Q: What does r2SCAN meta-GGA give for HoCuGe (P63mc)?
A: The cell volume per atom is 18.4 Å^3/atom.

Q: What does PBEsol, quasi-harmonic to first order give for triclinic hafnium tin oxide Hf3SnO8 (P1)?
A: The α_c (300 K, PBEsol) is 8.9 ×10⁻⁶ K⁻¹.
When Hf3SnO8 (alloy, Pbcn) is measured, the linear thermal expansion coefficient is 4 10⁻⁶/K (303 to 1073 K, approximate mean over 30 to 800 degC).

Q: What does r2SCAN meta-GGA give for cubic sodium protactinium oxide NaPaO3 (310) (Pm-3m) (remark: perhaps lowered by a distortion)?
A: The surface energy σ is 0.96 J/m².

Q: What does optB86b-vdW give for rhombohedral scandium indium sulfide ScInS3 (R3m)?
A: The ΔH_f is -1.28 eV per atom.

Q: What does r2SCAN meta-GGA give for tetragonal Cu2MgGeTe4 (I-42m)?
A: The cell volume per atom is 28.4 Å^3/atom.

Q: What does linear response in r2SCAN give for monoclinic strontium ruthenium silicide SrRuSi2 (P2_1/m)?
A: The electron-phonon coupling strength is 0.33.

Task: estimate the r2SCAN+U result for MnSeO3 (Pnma).
Answer: maximum local magnetic moment 4.27 μ_B, saturation magnetic polarisation J_s 0.00 T and energy gain of the FM state over the most stable alternative spin configuration -14 meV per magnetic atom
Experimentally, MnSeO3 (Pnma) has an ordered moment of 4.64 μB (perovskite, for Mn, 2.6 K, neutron powder diffraction).

Q: What does r2SCAN+U give for Li2BiNi3O8 (R-3)?
A: The magnetic moment is 0.21 Bohr magnetons per atom.

Q: What does r2SCAN meta-GGA give for monoclinic hafnium nickel silicide Hf2Ni2Si3 (100) (C2/m) (non-spin-polarized)?
A: The surface energy σ is 1.54 J/m².

Q: What does r2SCAN+U give for orthorhombic gadolinium yttrium vanadium oxide Gd3YV4O16 (C222) (remark: the magnetic order is undecided)?
A: The magnetic moment is 0.29 Bohr magnetons per atom.

Task: estimate the r2SCAN meta-GGA result for orthorhombic titanium chromium arsenide TiCrAs2 (211) (Pmma).
Answer: surface energy σ 1.17 J/m²

Q: What does r2SCAN+U+rVV10 give for tetragonal niobium vanadium oxide NbVO5 (P4/n)?
A: The lattice thermal conductivity along the most conductive direction at 300 K (dispersion-corrected r2SCAN+U) is 6.36 W m⁻¹ K⁻¹.

Q: What does r2SCAN+rVV10 give for trigonal AlGeTe3 (P-31m)?
A: The calculated direct gap E_g^dir is 1.48 eV.

Q: What does r2SCAN meta-GGA give for trigonal titanium tantalum carbide TiTa2C3 (10-12) (P-3m1)?
A: The E_vac − E_F is 3.56 eV.

Q: What does Boltzmann equation in r2SCAN give for AlTa2O6 (P21/c) (temperature: 300)?
A: The orientation-averaged phonon thermal conductivity at 300 K from r²SCAN Boltzmann transport calculations is 8.69 W m⁻¹ K⁻¹, the lowest directional κ_L at 300 K (r2SCAN, phonon BTE) is 8.48 W m⁻¹ K⁻¹, the lattice thermal conductivity anisotropy ratio κ_max/κ_min at 300 K (BTE, r2SCAN) is 1.05, the mean fractional phonon linewidth ⟨Γ/ω⟩ at T = 300 K from r²SCAN is 1.5 % and the ratio of coherence conductivity κ_c to total lattice thermal conductivity κ_L at 300 K (BTE with the r2SCAN functional) is 7.36 %.

Q: What does r2SCAN+rVV10 give for orthorhombic Te2SeO7 (Pmn2_1)?
A: The ΔH_f is -0.95 eV per atom.

Q: What does Boltzmann equation in r2SCAN give for monoclinic SbO(PO4) (C2/c)?
A: The ratio of coherence conductivity κ_c to total lattice thermal conductivity κ_L at 300 K (BTE with the r2SCAN functional) is 3.99 %, the lattice thermal conductivity anisotropy ratio κ_max/κ_min at 300 K (BTE, r2SCAN) is 1.88, the lowest directional κ_L at 300 K (r2SCAN, phonon BTE) is 4.77 W m⁻¹ K⁻¹, the average phonon linewidth-to-frequency ratio at 300 K from the Boltzmann transport equation with r2SCAN is 1.79 % and the average κ_L (r2SCAN, 300 K) is 6.53 W m⁻¹ K⁻¹.

Q: What does r2SCAN0, of the electrons alone, at long wavelengths give for Sr3Al3NbSi2O14 (P321)?
A: The n_max − n_min is 0.029 and the refractive index n is 1.705.

Task: estimate the HSE06 hybrid DFT result for orthorhombic gallium(III) telluride (Imm2).
Answer: calculated band gap 0.95 eV
In experiments on Ga2Te3 (defect zincblende, F-43m), the band gap is 1.35 eV.

Task: estimate the r2SCAN meta-GGA result for rhombohedral vanadium manganese silicide V3Mn3Si2 (01-15) (R3m).
Answer: surface energy σ 2.36 J/m²

Q: What does Boltzmann equation in r2SCAN+rVV10 give for trigonal barium calcium phosphide BaCa2P2 (P-3m1)?
A: The ratio of coherence conductivity κ_c to total lattice thermal conductivity κ_L at 300 K (BTE with the r2SCAN functional) is 2.29 %, the lattice thermal conductivity anisotropy ratio κ_max/κ_min at 300 K (BTE, r2SCAN) is 1.28, the lowest directional κ_L at 300 K (r2SCAN, phonon BTE) is 3.55 W m⁻¹ K⁻¹, the average phonon linewidth-to-frequency ratio at 300 K from the Boltzmann transport equation with r2SCAN is 1.55 % and the average lattice thermal conductivity at 300 K (r2SCAN+rVV10) is 4.22 W m⁻¹ K⁻¹.

Q: What does Meep, on r2SCAN give for monoclinic V-Cu compound V2Cu (P2_1/m)?
A: The wire grid polarizer contrast ratio at 365 nm is 36.2 dB and the wire grid polarizer transmission (365 nm) is 67 %.

Q: What does PBEsol, with HSE06's band energies give for Ag2WS4 (I-42m)?
A: The n-type weighted mobility μ_n(m_d*/m_0)^(3/2) is 95 cm²/(V s) and the electron mobility μ_n parallel to c (tetragonal, trigonal or hexagonal symmetry) is 46 cm²/(V s).

Task: estimate the r2SCAN meta-GGA result for orthorhombic Ti-W-Tc compound TiWTc (Cmcm).
Answer: density 11.97 g cm⁻³, signed distance to the hull of all other phases (positive above) -8 meV/atom, cohesive energy of the solid 6.71 eV per atom and density of states at the Fermi level 0.41 per eV per atom

Task: estimate the r2SCANh result for tetragonal Cd2SnGeP4 (I-4).
Answer: clamped-ion dielectric permittivity ε(∞) 9.86, min. optical phonon freq. (Γ point) 64 cm-1 and wavenumber of the highest vibrational mode at the Brillouin zone center with TO–LO splitting 387 cm-1

Q: What does r2SCAN meta-GGA give for cubic gadolinium indium nitride Gd3InN (211) (Pm-3m)?
A: The surface energy σ is 1.28 J/m².

Task: estimate the r2SCAN+rVV10 result for orthorhombic Sc-Pt-Ga compound ScPtGa (Pnma).
Answer: K_0 138 GPa

Task: estimate the r2SCAN+rVV10 result for Y3Ru2Hg (P-3m1).
Answer: density 8.81 g cm⁻³, signed distance to the hull of all other phases (positive above) 65 meV/atom, cohesive energy of the solid 4.91 eV per atom and density of states at the Fermi level 0.52 per eV per atom

Task: estimate the r2SCAN+rVV10 result for CdGeAsP (I212121).
Answer: cell volume per atom 23.5 Å^3/atom

Q: What does HSE06, on the structure from r2SCAN give for trigonal GeSi7O16 (P3_121)?
A: The optical dielectric constant ε_∞ calculated with HSE06 is 2.40.

Q: What does r2SCAN meta-GGA give for the (010) surface of Lu3Sb2Se (Immm)?
A: The surface energy σ is 0.60 J/m².

Q: What does r2SCANh give for zircon lutetium orthovanadate?
A: The static relative permittivity is 11.3.